Simulation summary

CdCl2-type cobalt chloride by HSE06 => theoretical band gap Eg 4.25 eV [measured: optical gap 3.35 eV (single crystal, charge-transfer absorption edge)]
europium manganite in Pnma by AM05 => theoretical band gap Eg 0.00 eV
cyanospinel potassium tetracyanozincate by B3LYP => theoretical band gap Eg 8.20 eV
I6Pb5S2 in C2/m by r2SCAN+rVV10 => theoretical band gap Eg 2.09 eV [measured: optical gap 2.0 eV (single crystal, 298 K, approximate value, reflectance)]